Calculated properties

Q: What does HSE give for Cd1 Cl2 O2 Pb2 (C2/m, #12)?
A: The calculated bandgap is 3.35 eV.

Task: estimate the HSE06 with spin-orbit coupling result for Cd1 Pb1 Po2 (P3m1, #156).
Answer: calculated bandgap 0.09 eV

Q: What does r²SCAN give for Cu1 Li1 S4 Sc2 (C2/m, #12)?
A: The calculated bandgap is 0.87 eV.

In the lab, BiCuOS (P4/nmm) shows a band gap of 1.1 eV (tetragonal ZrCuSiAs type, powder, 300 K, UV-Vis diffuse reflectance).
Q: What does HSE give for bismuth copper oxysulfide (BiCuOS) (P4/nmm, #129)?
A: The calculated bandgap is 1.49 eV.

Task: estimate the r²SCAN result for Be1 Li1 O4 Sb1 (Imma, #74).
Answer: calculated bandgap 2.42 eV

Experiment gives MoO3 (orthorhombic layer structure, Pbnm, Pnma) a band gap of 3.05 eV (298 K).
Task: estimate the r2SCAN+rVV10 result for molybdic anhydride (MoO3) (P1, #1).
Answer: calculated bandgap 1.35 eV

Measurements on AlN (2H, P63mc) find a band gap of 6.2 eV (300 K).
Task: estimate the HSE result for aluminium nitride (AlN) (P42/mnm, #136).
Answer: calculated bandgap 5.20 eV

As measured, NaBiS2 (alloy, Fm-3m) has a band gap of 1.4 eV (nanostructure, optical absorption).
Q: What does rev-vdW-DF2 give for sodium bismuth disulfide (NaBiS2) (C2/c, #15)?
A: The calculated bandgap is 0.87 eV.